Computed values

Q: What does MACE-MPA-0 (machine-learned potential) give for trigonal InGa2Al3N6 (P3m1) (-1.6% (11-20) biaxial strain)?
A: The elastic strain energy is 6.204 meV atom⁻¹ and the mean in-plane stress σ∥ (positive = tensile) is -5.249 GPa.

Q: What does GGA-PBEsol give for half-Heusler LuPdBi (F-43m)?
A: The mean atomic volume is 23.5 Å3/atom.

Task: estimate the GGA-PBE result for orthorhombic Ni3Pd (Cmmm).
Answer: average Fermi velocity 2.853 10⁵ m/s, spin polarization P close to the Fermi level -67.48 % and highest spin moment of any atom 0.686 μ_B

Task: estimate the GGA-PBEsol result for GeSnO4 (Cmmm).
Answer: min. optical phonon freq. at Γ (imag. as negative) 116.4 cm⁻¹

Task: estimate the r2SCAN+rVV10 result for hexagonal WVS2Se2 (P-6m2) (remark: doubtful: the gap is so narrow that the bands may be crossed or inverted).
Answer: calculated VBM–CBM gap 0.10 eV

Q: What does r2SCAN+rVV10+SOC give for WSSe (P-6m2) (at 3 GPa)?
A: The calculated minimum vertical band gap is 1.476 eV.
Experiment gives WSSe (alloy, P63/mmc) an optical gap of 1.77 eV (1 layer, micro-photoluminescence peak).

Task: estimate the GGA-PBE result for tetragonal In (I41/amd) (remark: doubtful).
Answer: average Fermi velocity 12.16 10⁵ m/s

Q: What does HSEsol give for ScNbO4 (P-4m2) (on the lattice of YNbO4)?
A: The calculated VBM–CBM gap is 3.21 eV.
As measured, unstrained ScNbO4 (monoclinic wolframite-type, P2/c) has a band gap of 4.8 eV (powder, UV-vis diffuse reflectance).

Q: What does GGA-PBEsol give for a 2D slab of PdTa2S3Se3 (ΔL/L0 = +4.8% along the in-plane direction orthogonal to a shortest lattice vector, other dimensions clamped)?
A: The electronic density of states near the Fermi level (within about 0.2 eV) is 0.128 states/eV per atom.

Q: What does GGA-PBEsol give for rhombohedral Mn2NF (R-3m) (remark: not the ground state)?
A: The electronic density of states near the Fermi level (within about 0.2 eV) is 0.538 states/eV per atom, the average Fermi velocity is 2.786 10⁵ m/s, the spin polarization P close to the Fermi level is 1.94 % and the highest spin moment of any atom is 2.778 μ_B.

Task: estimate the LDA result for LaGe2 (P6/mmm).
Answer: mean atomic volume 22.7 Å3/atom

Task: estimate the GGA-PBEsol result for trigonal InGa2As2Sb (P3m1).
Answer: lattice constant a 4.198 Å, cell parameter along the c axis 10.43 Å, ρ 5.485 g/cm³ and avg. NN distance rNN 2.543 Å

Q: What does GGA-PBEsol give for monoclinic ordered Si0.5Ge2.5P4 (Pm) (remark: doubtful: it includes the strain energy of another functional's geometry)?
A: The formation energy per atom is 0.22 eV/atom.

Task: estimate the AM05 result for a 2D slab of TiSnS4.
Answer: calculated VBM–CBM gap 0.00 eV

Task: estimate the LDA result for rhombohedral PbZn4SeTe4 (R3m).
Answer: formation energy per atom -0.36 eV/atom

Q: What does MACE-MPA-0 (machine-learned potential) give for WZrS4 (I-4)?
A: The min. optical phonon freq. at Γ (imag. as negative) is 56.55 cm⁻¹.